Computed values

compound	symmetry	case	theory	remark	result	experiment
calcite-type indium borate	-	-	TPSS	-	calculated minimum direct band gap 3.469 eV	-
ordered Sn₀.₁₂₅Si₀.₃₇₅Ge₀.₅	Pmm2	(001) in-plane biaxial strain of -4.5%	PET-OMat-S (machine-learned potential)	-	volume 22.4 Å³/atom	-
LiAlPF	P63mc	-	PET-MAD-S 1.6 (machine-learned potential)	-	formation energy -1.37 eV atom⁻¹	-
Ge₂In₂STe₄	Cm	-	DFT (LDA)	-	volume 26.8 Å³/atom	-
Mg6Se5Te	P3m1	-	DFT (r2SCAN)	-	θD from the mean sound velocity 245.0 K	-
SrCaZr₂O₆	I4̄2m	-	SevenNet-l3i5 (machine-learned potential)	-	volume 14.0 Å³/atom	-
MAX-phase Ta₂GaC	-	-	PET-OMAD-S (machine-learned potential)	-	volume 14.0 Å³/atom	-
cobalt aluminide (CoAl)	P2₁3	-	DFT (PBE)	without LO-TO splitting	ω_max(Γ) 403 cm⁻¹	-
InGa₂P₃	Imm2	at 2 gigapascals	GFN1-xTB (tight binding)	-	volume 22.8 Å³/atom	-
tin (Sn)	P6₃/mmc	-	DFT (PBEsol)	-	volume 35.0 Å³/atom	Sn (I41/amd): volume 27.06 Å³/atom (298 K, diffraction)
PtAgCu2	P2/m	-	DFT (PBE)	doubtful: it includes the strain energy of another functional's geometry	formation energy 0.01 eV atom⁻¹	-
K6ZnSe4	P63mc	at 1 GPa	DFT (r2SCAN)	-	volume 31.0 Å³/atom	-
ZnAl	R-3m	-	DFT (PBE)	-	lowest Γ-point phonon frequency excluding acoustic modes (imaginary reported as negative) 104.4 cm⁻¹	-
Li₄ZrCO₆	C2	at 16 gigapascals	AM05	-	calculated band gap Eg 4.20 eV	-
wurtzite aluminum phosphide	P6₃mc	-	MACE-MPA-0 (machine-learned potential)	-	compression modulus 92 GPa	AlP (F-43m): bulk modulus 95 GPa
tetragonal strontium magnesium tungstate	-	at 10 gigapascals	DFT (PBE)	without LO-TO splitting	ω_max(Γ) 868 cm⁻¹	Sr2MgWO6 (I4/m) at ambient pressure: highest zone-centre phonon 857 cm⁻¹ (powder, Raman)
ordered GaAs₀.₇₅Sb₀.₂₅	R3m	(0001) in-plane biaxial strain of -0.8%	DFT (r2SCAN)	-	unit-cell parameter a 4.060 Å; unit-cell parameter c 40.27 Å; mass per unit volume 5.420 g/cm3; average nearest-neighbour interatomic distance 2.470 Å; minimum distance from As to its nearest neighbors 2.445 Å; longest As bond length in the first coordination shell 2.477 Å	-
TaWMoAl	F4̄3m	-	DFT (LDA)	-	volume 15.4 Å³/atom	-
CuAlCl4	P2/m	-	DFT (LDA)	doubtful: it includes the strain energy of another functional's geometry	formation energy -1.29 eV atom⁻¹	-
W₂Re₂SSe₇	P3m1	-	rev-vdW-DF2	-	volume 19.9 Å³/atom	-
HfV₂MoN₄	P2/m	(001) in-plane biaxial strain of -0.8%	DFT (PBE)	-	DOS within ~0.2 eV of EF 0.392 states/eV per atom; strain-induced change in total energy 2.338 meV/atom; avg. in-plane stress (+ = tension) -4.768 GPa	-
LaYNi₂S₆	P4/mmm	-	DFT (PBE)	-	calculated band gap Eg 0.00 eV	-
GeBiSbTe4	I-4m2	-	DFT (PBE)	-	formation energy -0.03 eV atom⁻¹	-
Ti₂NbAl₅	Pmm2	-	revTPSS	doubtful: it includes the strain energy of another functional's geometry	formation energy -0.40 eV atom⁻¹	-